At the CHGNet 0.3.0 (machine-learned potential) level, PdCu [No. 187] shows a volume of 13.8 Å³/atom. Experiment gives PdCu (Pm-3m) a volume of 13.34 Å³/atom (diffraction).
According to LAK, CaSnO2S [P4mm] (remark: doubtful) has a hole mass (harmonic mean over directions) of 1.218 m_e.
According to HSE03+SOC, BaLa [No. 164] has a lowest optical phonon at the zone centre (negative if imaginary) of 21.84 cm⁻¹.
At the HSE06 level, ordered ZnS₀.₂₅Te₀.₇₅ [No. 121] shows a formation energy of -0.68 eV/atom.
At the r²SCAN level, Co₄Hf₃V [No. 229] shows a density of states within about 0.4 eV of the Fermi level of 0.517 states/eV per atom, a spin polarisation near the Fermi level of 67.39 %, a highest zone-centre vibration of the computed cell of 219.2 cm⁻¹, a largest spin moment on one atom of 1.677 μB and an energy of mixing from CoV and CoHf in the Pm-3m structure of 34.96 meV/atom.
According to rVV10, ordered Zr₀.₅Ti₀.₅Te₂ [No. 10] (ε_biax = +1.2% in the (100) plane) has a lowest optical phonon at the zone centre (negative if imaginary) of 64.09 cm⁻¹.
At the PBEsol level, SrHg3F8 [Pm-3m] shows a formation energy of -2.05 eV/atom.
According to r2SCAN+D3(BJ), GaCl3 [P-1] (at 3 GPa) (remark: doubtful; without LO-TO splitting) has a highest zone-center phonon of 455 cm-1.
According to HSE06, PdNi [No. 221] has a formation energy of -0.06 eV/atom.
According to r²SCAN, SnPb₃C₂Ge₂ [No. 25] (ε_biax = -0.8% in the (001) plane) has a longest distance from Sn to its first shell of neighbours of 2.266 Å and a strain normal to the (001) plane of 0.826 %.
At the EAM (force field) level, Cu₂Co [No. 164] shows an elastic constant C11 of 214.0 GPa, an elastic constant C12 of 98.95 GPa, an elastic constant C13 of 65.89 GPa, an elastic constant C33 of 246.4 GPa and an elastic constant C44 of 25.19 GPa.
At the r²SCAN level, HfNi₂Si₂ [No. 139] (at a pressure of 20 GPa) shows a lowest optical phonon at the zone centre (negative if imaginary) of 170.0 cm⁻¹.